{"formula": "rhombohedral YWN₃", "sg": "No. 161", "xc": "r²SCAN", "crystallographic density D_x [g/cc]": 8.55, "atomization energy per atom [eV per atom]": 6.47}
{"formula": "tetragonal CaPr₂S₄", "sg": "No. 122", "xc": "r²SCAN", "average volume per atom [Å3/atom]": 23}
{"formula": "LiCuFe4O8", "sg": "R3m", "xc": "r²SCAN", "E_form [eV per atom]": -1.5}
{"formula": "kröhnkite-type Na₂Cd(SO₄)₂·2H₂O", "xc": "r2SCAN+rVV10", "crystallographic density D_x [g/cc]": 3.23, "decomposition energy (negative if stable) [meV/atom]": -5, "atomization energy per atom [eV per atom]": 4.10}
{"formula": "tetragonal BaCaTiO₄", "sg": "No. 82", "xc": "r²SCAN", "magnetic moment [μB/atom]": 0.0}
{"formula": "orthorhombic LaNi₂Al₃", "sg": "No. 63", "xc": "r²SCAN", "crystallographic density D_x [g/cc]": 5.55, "decomposition energy (negative if stable) [meV/atom]": -22, "atomization energy per atom [eV per atom]": 4.66, "total DOS at the Fermi energy [per eV per atom]": 0.43}
{"formula": "trigonal Te", "sg": "No. 152", "xc": "GGA-PBE", "average volume per atom [Å3/atom]": 35, "experiment": "volume = 33.99 Å³/atom (diffraction)"}
{"formula": "monoclinic Si₃O₄BrCl₃", "sg": "No. 5", "xc": "r²SCAN", "crystallographic density D_x [g/cc]": 1.94, "decomposition energy (negative if stable) [meV/atom]": 21, "atomization energy per atom [eV per atom]": 5.00}